Al$_2$B$_3$P$_5$ in R3m was studied in PBEsol, where its ρ equals 2.695 g/cm³, its mean nearest-neighbor separation equals 2.042 Å, its lattice constant a equals 3.432 Å, its length of lattice vector c equals 43.72 Å and its mean radius of the first coordination shell around the phosphorus site equals 2.036 Å. Within PBE, cubic perovskite YAlO$_3$ is found to have a ρ of 5.317 g/cm³, a mean nearest-neighbor separation of 2.010 Å, a lattice constant a of 3.713 Å and a shortest Al nearest-neighbor distance of 1.856 Å. When YAlO3 (orthorhombic perovskite, Pnma) is measured, the density is 5.35 g/cm³. CoPt$_3$Ni$_2$ in P2/m was studied in PBEsol, where its ρ equals 16.38 g/cm³, its mean nearest-neighbor separation equals 2.601 Å, its lattice constant a equals 7.693 Å, its b lattice parameter equals 2.671 Å, its length of lattice vector c equals 8.011 Å and its conventional unit-cell parameter β equals 110.3 °. GeZr2O6 in Immm was studied in PBE, where its ρ equals 6.088 g/cm³, its mean nearest-neighbor separation equals 2.140 Å, its lattice constant a equals 3.554 Å, its b lattice parameter equals 5.043 Å, its length of lattice vector c equals 10.69 Å and its ⟨d$_{NN}$⟩ (Ge site, 8-fold coordination) equals 2.130 Å. BiOCl in Pnma was studied in PBE+D3(BJ), where its ρ equals 7.449 g/cm³, its mean nearest-neighbor separation equals 2.444 Å, its lattice constant a equals 7.134 Å, its b lattice parameter equals 3.830 Å, its length of lattice vector c equals 8.500 Å and its ⟨d$_{NN}$⟩ (O site, 3-fold coordination) equals 2.247 Å. Measurements on BiOCl (tetragonal, P4/nmm) find a density of 7.72 g/cm³ (298 K). L10 PtZn was studied in PBE, where its ρ equals 14.79 g/cm³, its mean nearest-neighbor separation equals 2.693 Å, its lattice constant a equals 2.880 Å, its length of lattice vector c equals 3.524 Å and its ⟨d$_{NN}$⟩ (Zn site, 12-fold coordination) equals 2.756 Å. In experiments on it, a = 2.864, c = 3.51 Å (diffraction). Within PBEsol, Pb2HfNbO6 in P4mm is found to have a ρ of 9.531 g/cm³, a mean nearest-neighbor separation of 2.137 Å, a lattice constant a of 5.781 Å, a length of lattice vector c of 4.076 Å and a shortest Pb nearest-neighbor distance of 2.657 Å. Within PBEsol, Al$_4$NPAs$_2$ in P$\bar{4}$2m is found to have a ρ of 3.417 g/cm³, a mean nearest-neighbor separation of 2.149 Å, a lattice constant a of 5.276 Å, a length of lattice vector c of 5.285 Å and a mean radius of the first coordination shell around the aluminum site of 2.000 Å. Within r²SCAN, W$_3$Re in P4/mmm is found to have a ρ of 19.55 g/cm³, a mean nearest-neighbor separation of 2.730 Å, a lattice constant a of 4.460 Å, a length of lattice vector c of 3.150 Å and a ⟨d$_{NN}$⟩ (W site, 8-fold coordination) of 2.730 Å. Within PBEsol, scrutinyite-type SnO$_2$ is found to have a ρ of 6.992 g/cm³, a mean nearest-neighbor separation of 2.041 Å, a lattice constant a of 4.743 Å, a b lattice parameter of 5.751 Å, a length of lattice vector c of 5.248 Å and a ⟨d$_{NN}$⟩ (Sn site, 7-fold coordination) of 2.242 Å. Measurements on it find a = 4.714, b = 5.727, c = 5.214 Å (powder, X-ray diffraction, on the paper's own axes). Measurements on SnO2 (cassiterite, P42/mnm) find a density of 6.95 g/cm³ (single crystal). KLiTaNbS6 in R3 was studied in PBEsol, where its ρ equals 4.104 g/cm³, its mean nearest-neighbor separation equals 2.419 Å, its lattice constant a equals 6.602 Å, its length of lattice vector c equals 16.47 Å and its mean radius of the first coordination shell around the sulfur site equals 2.495 Å. cubic perovskite PbMoO$_3$ in Pm$\bar{3}$m was studied in PBEsol, where its ρ equals 9.318 g/cm³, its mean nearest-neighbor separation equals 2.150 Å, its lattice constant a equals 3.970 Å and its ⟨d$_{NN}$⟩ (Pb site, 12-fold coordination) equals 2.807 Å. In the lab, it shows a = 3.999 Å (neutron powder diffraction at room temperature). Within PBEsol, TaAl in P4/mmm is found to have a ρ of 10.51 g/cm³, a mean nearest-neighbor separation of 2.807 Å, a lattice constant a of 2.807 Å, a length of lattice vector c of 4.169 Å and a shortest Al nearest-neighbor distance of 2.807 Å. Ca$_3$Ag$_3$AsP$_2$ in P$\bar{6}$2m (P$\bar{6}$2m site ordering, fraction of unlike pairs = 44%) was studied in r²SCAN, where its ρ equals 5.251 g/cm³, its mean nearest-neighbor separation equals 2.784 Å, its lattice constant a equals 7.097 Å and its length of lattice vector c equals 8.419 Å. Ta$_4$Co$_7$Ag in C2/m was studied in PBEsol, where its ρ equals 13.46 g/cm³, its mean nearest-neighbor separation equals 2.455 Å, its lattice constant a equals 8.317 Å, its b lattice parameter equals 4.773 Å, its length of lattice vector c equals 8.214 Å and its conventional unit-cell parameter β equals 109.7 °. Within PBEsol, h-BN-type MgO is found to have a ρ of 3.026 g/cm³, a mean nearest-neighbor separation of 2.016 Å, a lattice constant a of 3.491 Å, a length of lattice vector c of 4.189 Å and a shortest Mg nearest-neighbor distance of 2.016 Å. When MgO (periclase, cubic, Fm-3m) is measured, the density is 3.6 g/cm³.